Simulation summary

[rigid-ion Morse (force field)] O6TiZn2Zr [C2/m], -2% biaxial strain in the (001) plane: volume per atom = 12 Å^3/atom
[SCAN] Pb2HgSn2Te5 [P4mm]: density of states N(E) averaged over approximately EF ± 0.2 eV = 0.309 states/eV per atom
[PET-OMat-S (machine-learned potential)] TaV3O8 [Cmmm], +1.6% biaxial strain in the (100) plane: volume per atom = 11 Å^3/atom
[PET-MAD-S 1.6 (machine-learned potential)] N8Sn3Zr3 [Imm2]: lowest optical phonon frequency at Γ (imaginary shown as negative) = 89.13 1/cm
[DFT-r2SCAN] SrNaInHg [P4/nmm]: density of states N(E) averaged over approximately EF ± 0.2 eV = 0.569 states/eV per atom
[DFT-PBE] MgO4Zn3 [Cm], +0.5% uniaxial strain along [001]: theoretical direct gap Eg,dir = 1.411 eV; vs observed: MgO4Zn3 (alloy, P63mc): band gap = 3.83 eV (film, optical absorption)
[DFT-PBE] B2FeNi [I-4m2]: unit-cell edge length a = 2.954 Å, unit-cell parameter c = 14.71 Å, mass density = 7.045 g/cm3, ⟨dNN⟩ = 1.956 Å
[rev-vdW-DF2] Ge2OS [P-4m2]: theoretical bandgap energy = 0.1 eV
[LAK] Sr2TiPbO6 [I4/m] (remark: doubtful): directional harmonic mean hole mass ⟨1/mh*⟩⁻¹ = 2.367 m_0
[DFT-PBE] BiLi2NbO6 [R-3]: volume per atom = 12 Å^3/atom
[DFT-PBE] B1 CV: unit-cell edge length a = 4.154 Å, mass density = 5.835 g/cm3, ⟨dNN⟩ = 2.077 Å; vs observed: a = 4.18 Å (NaCl type), density = 5.81 g/cm³ (NaCl type, theoretical (from lattice))
[DFT-PBE] RuIrGe [P4/nmm]: volume per atom = 15 Å^3/atom
[DFT-PBEsol] Li2AgIn [F-43m]: C44 = 41.26 GPa, νH = 0.317
[MACE-MPA-0 (machine-learned potential)] InO6ScZn3 [R3m]: arithmetic mean of the Voigt and Reuss shear moduli = 46.24 GPa, Young's modulus E in the Hill approximation = 124.0 GPa, C11 = 203.8 GPa, C12 = 121.4 GPa, C13 = 77.46 GPa, C33 = 208.0 GPa
[DFT-PBEsol] AsCa3Sb [Pm-3m], -1.2% uniaxial strain along [110]: elastic strain energy = 0.764 meV/atom, uniaxial stress σ (positive in tension) = -0.615 GPa
[MACE-MPA-0 (machine-learned potential)] Al3GaN6Sc2 [Cm], +1% uniaxial strain along [100]: volume per atom = 10 Å^3/atom
[MACE-MPA-0 (machine-learned potential)] CSiTi2 [Pmm2], +0.8% biaxial strain in the (001) plane: elastic strain energy = 1.112 meV/atom, mean in-plane normal stress in the tension-positive convention = 1.636 GPa
[PET-OMat-S (machine-learned potential)] FeMn2Ni [P4/mmm] (remark: not the ground state): formation enthalpy = 0.0 eV/atom
[DFT-r2SCAN] rock-salt LaSb, +1.5% biaxial strain in the (001) plane (remark: without LO-TO splitting): ω_max(Γ) = 123 1/cm
[rev-vdW-DF2] SnPb2Se2Te [P3m1] (remark: doubtful: the gap is so narrow that the bands may be inverted): electron band mass = 0.11 m_0
[DFT-PBE] beta-N4Si3 [P6_3/m], started as P63: theoretical direct gap Eg,dir = 4.542 eV; vs observed: N4Si3 (cubic spinel, Fd-3m): band gap = 4.8 eV (powder, soft X-ray absorption and emission spectroscopy)
[DFT-PBEsol] Li2O6SeZr [R3]: volume per atom = 10 Å^3/atom
[vdW-DF-C09] Sb2S3 [C2/m], -3% biaxial strain in the (001) plane: elastic strain energy = 11.22 meV/atom, mean in-plane normal stress in the tension-positive convention = -2.667 GPa
[optB88-vdW] cubic BaTiO3 [Pm-3m]: volume per atom = 13 Å^3/atom; vs observed: volume = 12.86 Å³/atom (diffraction)
[DFT-PBE] MnNi3Pt3Ru [P4mm], +3% biaxial strain in the (001) plane, other dimensions held: theoretical bandgap energy = 0.0 eV
[r²SCAN+rVV10] BN2Sb [P-6m2]: density of states N(E) averaged over approximately EF ± 0.2 eV = 0.435 states/eV per atom, average Fermi velocity = 4.312 10⁵ m/s
[DFT-PBEsol] Cs3CuO [P6_3/mmc], -0.5% uniaxial strain along [1-100]: elastic strain energy = 0.025 meV/atom
[DFT-PBE] Ba2SnTiO6 [P4/mmm], at 8 GPa: volume per atom = 13 Å^3/atom
[DFT-PBE] Mo2PtReS8 [P3m1]: theoretical bandgap energy = 0.0 eV
[DFT-PBEsol] In2Te3, free-standing 2D crystal: density of states N(E) averaged over approximately EF ± 0.2 eV = 0.402 states/eV per atom
[DFT-PBEsol] α-PbO2-type SnO2 [Pbcn] (remark: doubtful): static dielectric constant = 13; vs observed: SnO2 (cassiterite, P42/mnm): static permittivity = 14 (natural mineral, dielectric-liquid separation method)
[DFT-PBEsol] zinc-blende SZn: volume per atom = 19 Å^3/atom; vs observed: volume = 19.78 Å³/atom (diffraction)